First-principles data

With HISS, we obtain for the (110) facet of ZrTi2C3 (I4/mmm, #139) (film thickness 4.4 Å) a work function of 3.40 eV.

With DFT (r2SCAN), we obtain for Zr2Ta3Ge4 (P21/c) a lattice constant a of 6.977 Å, a lattice constant b of 6.965 Å and a lattice constant c of 6.853 Å.

Calculations on Se substituting for O (site 3 of 5) in Sc2HfSiO7 (Cm) (7.14% Se) with DFT (r2SCAN) yield a computed widest gap near the Fermi level of 4.165 eV and a computed gap between filled and empty levels of 4.165 eV.

With HISS, we obtain for Co substituting for Mg (site 2 of 2) in beta-MgMoO4 (C2/m) (1 in 8) a computed widest gap near the Fermi level of 5.401 eV, a computed gap between filled and empty levels of 5.401 eV, a net spin moment of the cell of 3 μB and a largest spin moment on one atom of 2.721 μB. In experiments on undoped MgMoO4 (C2/m), the band gap is 4.97 eV (single crystal, optical absorption edge).

With r2SCAN+SOC, we obtain for a hafnium dopant on a tantalum site (Hf(Ta)) (next to 7 Al, 5 Cu, 1 Ta and 3 W) in Ta3WCu4Al4 (Cm, #8) (site fraction 1/9) (remark: doubtful: it includes the strain energy of another functional's geometry) a substitution energy of -0.16 eV.

Calculations on a nickel dopant on a manganese site (Ni(Mn)) in MnB (I41/amd, #141) (site fraction 1/16) with DFT (r2SCAN) yield a substitution energy of 0.70 eV.

Calculations on the (11-20) facet of MnRhAs (P63mc, #186) (film thickness 6.0 Å) with DFT (r2SCAN) yield a net magnetic moment of 1.35 μB/atom.

Calculations on neutral antisite arsenic on the palladium sublattice (As(Pd)) (12-fold site) in ZrPd5As (P4/mmm, #123) (pure-element reservoirs, 28-atom supercell) with DFT-PBEsol yield a formation energy of 1.35 eV.

Calculations on a rhodium dopant on an iridium site (Rh(Ir)) in Rb3IrO4 (I4/mmm, #139) (site fraction 1/4) with r2SCAN+D3(BJ) yield a substitution energy of 1.31 eV.

Calculations on the (100) facet of Mn2Hg5 (P4/mbm, #127) (film thickness 14.6 Å) with DFT (r2SCAN) yield a work function of 4.14 eV.

Calculations on a neutral missing cobalt atom (v(Co)) (next to 6 Co and 6 Ru) in Ru3Co5 (Cmm2, #35) (32-atom simulation cell, Ru-rich chemical potentials) with DFT-PBEsol yield a formation energy of 2.24 eV.

With HISS, we obtain for the (100) surface of AcZnPO (P4/nmm) (10.2 Å film) a computed smallest direct gap of 2.084 eV.

With DFT (r2SCAN), we obtain for the (11-20) facet of Ta2V2CN3 (P3m1, #156) (film thickness 4.7 Å) a work function of 3.77 eV.

Calculations on InGa2Al3Sb6 (Pm, #6) with TPSS yield a computed widest gap near the Fermi level of 0.726 eV and a computed gap between filled and empty levels of 0.726 eV.

Calculations on the (100) surface of V8Ir (I4/mmm) (8.9 Å film) with hybrid DFT (HSE06) yield a density of states within about 0.2 eV of the Fermi level of 0.645 states/eV per atom.

With r2SCAN+rVV10, we obtain for a hafnium dopant on a copper site (Hf(Cu)) in delafossite YCuO2 (R-3m, #166) (site fraction 1/7) a net spin moment of the cell of 1 μB and a largest spin moment on one atom of 0.168 μB.

With DFT (r2SCAN), we obtain for Pd6In5Sn3 (Cm, #8) a formation energy of -0.44 eV/atom.

Calculations on a platinum dopant on an iron site (Pt(Fe)) in MnZnFe4O8 (F-43m, #216) (site fraction 1/8) with DFT (LDA) yield a largest spin moment on one atom of 4.044 μB.

With DFT (r2SCAN), we obtain for the (010) facet of WSb2S (C2/m, #12) (film thickness 6.4 Å) a computed band gap of 0.00 eV.

With DFT (LDA), we obtain for the (0001) facet of MoRu2 (P63/mmc, #194) (film thickness 13.0 Å) a surface energy of 2.57 J/m2.

With hybrid DFT (HSE06), we obtain for the neutral hydrogen interstitial (H(i)) in Mg2Ag3In (Cmmm, #65) (36-atom supercell) a density of states within about 0.4 eV of the Fermi level of 0.180 states/eV per atom.

Calculations on neutral antisite nickel on the cobalt sublattice (Ni(Co)) (next to 7 Co, 1 Mo, 1 Ni and 3 Ta) in Ta2MoCo8Ni (P3m1, #156) (36-atom supercell) with DFT-PBEsol yield a density of states within about 0.4 eV of the Fermi level of 1.315 states/eV per atom, a spin polarisation near the Fermi level of -16.61 %, a net spin moment of the cell of 11.43 μB and a largest spin moment on one atom of 1.036 μB.

Calculations on the (110) facet of CaY2Se4 (Imma, #74) (film thickness 14.5 Å) with DFT (r2SCAN) yield an electron affinity of 3.53 eV.

With HSE12s, we obtain for WTaAs3 (C2/m, #12) a computed band gap of 0.00 eV.

With DFT-PBEsol, we obtain for MgTi2Ga2 (P4/mbm, #127) a lowest optical phonon at the zone centre (negative if imaginary) of 138.4 cm⁻¹.

Calculations on the (101) facet of Fe5AlSi4 (P4/mmm, #123) (film thickness 10.8 Å) with MACE-MPA-0 (machine-learned potential) yield a surface energy of 2.50 J/m2.

With PET-OMat-S (machine-learned potential), we obtain for Pb2CdSe3 (P-3m1, #164) a bulk modulus of 50 GPa.

Calculations on Fe2P2O7 (C2/m, #12) with DFT (r2SCAN) yield a net magnetic moment of 0.73 μB/atom.

Calculations on a neutral missing chlorine atom (v(Cl)) in a sheet of CoCl3 (32-atom supercell) with r2SCAN+rVV10 (remark: doubtful: the cell isn't fully relaxed) yield a net spin moment of the cell of 13 μB and a largest spin moment on one atom of 2.720 μB.

Calculations on the (10-10) surface of ScNi2Sb (P63/mmc) (7.2 Å film) with DFT (r2SCAN) yield a surface energy of 1.81 J/m2.

Calculations on the (11-20) surface of CoNiCu2 (P-6m2) (7.4 Å film) with HISS yield a computed band gap of 0.00 eV.

With DFT-PBEsol, we obtain for a neutral N interstitial in In2Ga2AlN5 (Cm) (30-atom cell) (remark: doubtful) a computed widest gap near the Fermi level of 0.821 eV.